We ran vdW-DF-C09 on Fe2P-type MnFeP and found that its density of states within about 0.4 eV of the Fermi level is 0.667 states/eV per atom, its spin polarisation near the Fermi level is -59.17 % and its largest spin moment on one atom is 2.820 μB. Measurements on MnFeP (Pnma) find an ordered moment of 2.6 μB (for Mn).